MnSe (space group R-3m), at 2 GPa by DFT (PBE) => magnetic moment 0.00 μB/atom
C-type La2O3 by DFT (PBEsol) => volume 17.9 Å³ per atom; vs experimental value: volume = 18.62 Å³/atom (diffraction)
ordered Hf0.5Zr0.5S2 (space group P-3m1), +3% biaxial strain in the (0001) plane by PBE+D3(BJ) (remark: doubtful) => static dielectric constant ε_0 34.9
Ga2NCl (space group P-6m2) by rev-vdW-DF2 (remark: doubtful: the gap is so narrow that the bands may be inverted) => electron effective mass m* 0.67 mₑ
MoCo2 (space group Fd-3m), +1.5% uniaxial strain along [001] by MACE-MPA-0 (machine-learned potential) => total energy per atom referenced to zero strain 1.871 meV per atom, uniaxial stress (tension positive) 3.319 GPa
Mn11NiO16 (space group P2) by r2SCAN meta-GGA => largest local magnetic moment (spin contribution) 4.430 μB
Cd3MgTe2Se2 (space group Pm) by DFT (PBEsol) => volume 30.9 Å³ per atom
BNO4 (space group I-4) by SevenNet-l3i5+D3(BJ) (machine-learned potential) => enthalpy of formation -0.80 eV atom⁻¹
Li2TaNbO6 (space group R3), +2% biaxial strain in the (0001) plane by DFT (PBEsol) => unit cell dimension a 5.240 Å, lattice constant c 13.64 Å, crystallographic density D_x 5.894 g cm⁻³, average nearest-neighbor distance 1.949 Å, shortest Ta–neighbor distance in the first coordination shell 1.914 Å, maximum first-shell bond length around tantalum 2.084 Å
Ru2PdNiSi4 (space group Pm) by MACE-MPA-0 (machine-learned potential) => volume 13.7 Å³ per atom
Na2AgI3 (space group P-3m1), +1.6% biaxial strain in the (0001) plane by r2SCAN meta-GGA (remark: without LO-TO splitting) => highest optical phonon frequency at Γ 171 1/cm
Sn2Ge2SeTe3 (space group Cm), -1% uniaxial strain along [001] by DFT (PBE) => total energy per atom referenced to zero strain 0.315 meV per atom, uniaxial stress (tension positive) -0.304 GPa